YSeF (P4/nmm, no. 129) was studied in DFT (LDA), where its calculated smallest direct gap equals 0.885 eV. A (010) slab of MgCd$_2$STe$_2$ (Imm2, no. 44) (19.9 Å thick) was studied in DFT-r2SCAN, where its calculated smallest direct gap equals 1.789 eV. Within DFT-HSE06, a (001) slab of Sc$_6$AlN$_7$ (C2/m, no. 12) (13.8 Å thick) is found to have a calculated smallest direct gap of 1.697 eV. A (11-20) slab of KPF$_6$ (R-3, no. 148) (14.6 Å thick) was studied in HSE12s, where its calculated smallest direct gap equals 10.49 eV. A (11-20) slab of ordered Cd$_{0.8}$Zn$_{0.2}$S (R3m, no. 160) (8.1 Å thick) was studied in mBEEF, where its calculated smallest direct gap equals 2.384 eV. The (110) surface of K2PdF4 (C2/m) (10.0 Å film) was studied in DFT-HSE06, where its calculated smallest direct gap equals 4.336 eV. The (11-20) surface of Sr3Bi2 (P-3m1) (5.6 Å film) was studied in DFT-HSE06, where its calculated smallest direct gap equals 0.802 eV. K$_2$PdF$_3$Br (Amm2, no. 38) was studied in DFT-r2SCAN, where its calculated smallest direct gap equals 1.347 eV. Within DFT-r2SCAN, a sheet of W3S4Te2 (Cm) (2 layers) is found to have a calculated smallest direct gap of 0.627 eV. HfSeH$_2$ (R-3m, no. 166) was studied in HSE06+D3, where its calculated smallest direct gap equals 1.554 eV and its hole mass (harmonic mean over directions) equals 0.533 m_e. A sheet of CaMgSbI (R-3m) (2 layers) was studied in DFT (LDA), where its calculated smallest direct gap equals 1.984 eV. Within DFT-HSE06, a (010) slab of Ba$_3$In$_2$Bi$_4$ (C2/m, no. 12) (4.9 Å thick) is found to have a calculated smallest direct gap of 0.414 eV. A (010) slab of K$_2$HgTe$_2$ (C2/m, no. 12) (10.6 Å thick) was studied in HISS, where its calculated smallest direct gap equals 2.785 eV. Within LAK, a (010) slab of InAl$_2$P$_2$As (Cm, no. 8) (10.0 Å thick) is found to have a calculated smallest direct gap of 1.892 eV. Within DFT-HSE06, a 2D sheet of Ge$_6$SnSe$_8$ (R-3, no. 148) (N = 2 layers) is found to have a calculated smallest direct gap of 1.302 eV. A (11-20) slab of KRhSe$_2$ (P-3m1, no. 164) (9.6 Å thick) was studied in DFT-HSE06, where its calculated smallest direct gap equals 1.070 eV. A (100) slab of Ca$_4$BiTe$_2$Br (I4/mmm, no. 139) (6.3 Å thick) was studied in HISS+SOC, where its calculated smallest direct gap equals 2.128 eV. Within r2SCAN+D3(BJ), a (10-10) slab of α-UO$_3$ (P-3m1, no. 164) (16.3 Å thick) is found to have a calculated smallest direct gap of 1.957 eV. Experiment gives bulk UO3 (P21) a band gap of 2.17 eV (experimental value quoted from Idriss). Within DFT-HSE06, NaBeP (P-6m2) is found to have a calculated smallest direct gap of 2.288 eV. OsGa2 (Fddd) was studied in DFT-r2SCAN, where its calculated smallest direct gap equals 1.065 eV. A (10-10) slab of Sr$_2$MgS$_3$ (P-3m1, no. 164) (3.5 Å thick) was studied in HISS, where its calculated smallest direct gap equals 2.210 eV. Within HSEsol, a (001) slab of CdHg$_2$SeO$_6$ (P-1, no. 2) (13.9 Å thick) is found to have a calculated smallest direct gap of 2.814 eV. Within HISS+SOC, the (010) surface of YCuSTe (P21/c) (11.0 Å film) is found to have a calculated smallest direct gap of 1.265 eV. The (11-20) surface of Mg2Cd3S4Te (R3m) (6.3 Å film) was studied in HISS, where its calculated smallest direct gap equals 3.026 eV.